{"compound": "Ta-Rh-Co compound TaRhCo2", "space_group": "No. 123", "method": "PET-OMat-S (machine-learned potential)", "lowest optical phonon at the zone centre (negative if imaginary) [cm⁻¹]": 135.4}
{"compound": "wurtzite ZnO", "space_group": "P63mc", "method": "GW (G₀W₀@LDA)", "calculated band gap [eV]": 2.2, "experiment": "band gap 3.44 eV (0 K, direct)"}
{"compound": "GeSiN2O", "space_group": "Cm", "system": "-1.5% biaxial strain in the (001) plane", "method": "PBE", "longest distance from O to its first shell of neighbours [Å]": 1.772, "strain normal to the (001) plane [%]": 0.358}
{"compound": "CdF2 (cadmium fluoride)", "space_group": "No. 136", "method": "PBE", "lowest optical phonon at the zone centre (negative if imaginary) [cm⁻¹]": 45.19, "mean electronic relative permittivity": 2.575, "long-wavelength refractive index (mean over directions)": 1.605, "birefringence (extraordinary less ordinary index)": 0.044, "experiment": "CdF2 (Fm-3m): refractive index 1.53 (at 5500 nm); CdF2 (fluorite, Fm-3m): electronic permittivity 2.4 (80 K)"}
{"compound": "FeCoPtPd", "space_group": "Pmmm", "method": "MACE-MPA-0 (machine-learned potential)", "shear modulus (Hill average) [GPa]": 93.00, "Young's modulus (Hill average) [GPa]": 241.1, "Poisson's ratio (Hill average)": 0.296, "longitudinal speed of sound in a polycrystal [km/s]": 5.064, "transverse speed of sound in a polycrystal [km/s]": 2.725, "elastic Debye temperature [K]": 377.6}
{"compound": "Hf3V2Se10 (hafnium vanadium selenide)", "space_group": "No. 164", "system": "biaxial ε_∥ = +1.5%, (0001) plane", "method": "PBE+D3(BJ)", "spin polarisation near the Fermi level [%]": 65.64, "mean in-plane stress, positive in tension [GPa]": 1.875}
{"compound": "GePdPtSi", "space_group": "No. 31", "system": "+2% uniaxial strain parallel to [001]", "method": "PBEsol", "density of states within about 0.2 eV of the Fermi level [states/eV per atom]": 0.258}
{"compound": "GeSi", "space_group": "No. 8", "system": "shear strain of +1.5% between the [010] and [001] directions", "method": "GFN1-xTB (tight binding)", "remark": "doubtful: the gap is so narrow that the bands may be inverted", "hole mass (harmonic mean over directions) [m_e]": 0.183}
{"compound": "cubic F3RbZn", "system": "+2% biaxial strain parallel to (110), zero out-of-plane strain", "method": "HSE06@PBE", "calculated smallest direct gap [eV]": 7.172}
{"compound": "CdHgSSe", "space_group": "P3m1", "method": "PW91", "lowest optical phonon at the zone centre (negative if imaginary) [cm⁻¹]": 27.93}
{"compound": "rock-salt CrN", "space_group": "Fm-3m", "method": "r2SCAN+rVV10", "remark": "not the ground state; doubtful", "longitudinal speed of sound in a polycrystal [km/s]": 9.199, "transverse speed of sound in a polycrystal [km/s]": 5.602, "elastic Debye temperature [K]": 882.8}
{"compound": "MoSe2", "system": "sheet", "method": "MS2", "calculated smallest direct gap [eV]": 1.525}
{"compound": "MgS6Se2Zn7", "space_group": "No. 156", "system": "biaxial ε_∥ = +1.5%, (0001) plane", "method": "r²SCAN", "hole mass (harmonic mean over directions) [m_e]": 0.463, "energy relative to the unstrained cell [meV/atom]": 3.926, "mean in-plane stress, positive in tension [GPa]": 2.087}
{"compound": "As2O6Sr", "space_group": "No. 162", "method": "GW (G₀W₀@PBE)", "calculated smallest direct gap [eV]": 5.742}
{"compound": "Ga3InS2Se2", "space_group": "No. 156", "method": "PET-OMAD-S+D3(BJ) (machine-learned potential)", "shear modulus (Hill average) [GPa]": 21.98, "Young's modulus (Hill average) [GPa]": 55.57, "elastic constant C11 [GPa]": 95.65, "elastic constant C12 [GPa]": 30.12, "elastic constant C13 [GPa]": 14.92, "elastic constant C33 [GPa]": 57.79}
{"compound": "ZrOS", "space_group": "P213", "method": "PBEsol", "shear modulus (Hill average) [GPa]": 54.60, "Young's modulus (Hill average) [GPa]": 145.4, "elastic constant C11 [GPa]": 211.1, "elastic constant C12 [GPa]": 110.2, "elastic constant C44 [GPa]": 57.53}
{"compound": "SSe7Sn4", "system": "2D sheet", "method": "HSE06", "remark": "doubtful", "ionization energy [eV]": 6.6}
{"compound": "PbV2O6", "space_group": "C2/m", "system": "+0.5% biaxial strain in the (001) plane", "method": "rev-vdW-DF2", "volume [Å³/atom]": 14}
{"compound": "B2 CoFe", "method": "optB88-vdW", "density of states within about 0.2 eV of the Fermi level [states/eV per atom]": 0.825, "mean Fermi velocity [10⁵ m/s]": 3.527, "spin polarisation near the Fermi level [%]": -62.71, "largest spin moment on one atom [μB]": 2.715, "energy relative to the Amm2 structure [meV/atom]": -38.72, "experiment": "ordered moment 3 μB (CuZn type, for Fe, ordered state)"}
{"compound": "MgZn2Se3 (magnesium zinc selenide)", "space_group": "No. 156", "method": "PBE", "mean electron effective mass [m_e]": 0.13}
{"compound": "F3Hg3N", "space_group": "No. 221", "method": "LDA", "density of states within about 0.2 eV of the Fermi level [states/eV per atom]": 0.112, "shear modulus (Hill average) [GPa]": 19.23, "Young's modulus (Hill average) [GPa]": 54.60, "elastic constant C11 [GPa]": 166.0, "elastic constant C12 [GPa]": 87.27, "elastic constant C44 [GPa]": 11.36}
{"compound": "MgZn3O4 (magnesium zinc oxide)", "space_group": "No. 38", "system": "-1% uniaxial strain parallel to [010]", "method": "CHGNet 0.3.0 (machine-learned potential)", "volume [Å³/atom]": 13}
{"compound": "HfTiSe4 (hafnium titanium selenide)", "space_group": "No. 65", "system": "+1.5% uniaxial strain parallel to [100]", "method": "PET-MAD-S 1.6 (machine-learned potential)", "energy relative to the unstrained cell [meV/atom]": 2.412, "uniaxial stress, positive in tension [GPa]": 2.113}
{"compound": "HT-clinoenstatite MgO3Si", "system": "biaxial ε_∥ = +0.5%, (010) plane", "method": "rigid-ion Morse (force field)", "volume [Å³/atom]": 11, "experiment": "unstrained MgO3Si (Pbca): volume 10.41 Å³/atom (diffraction)"}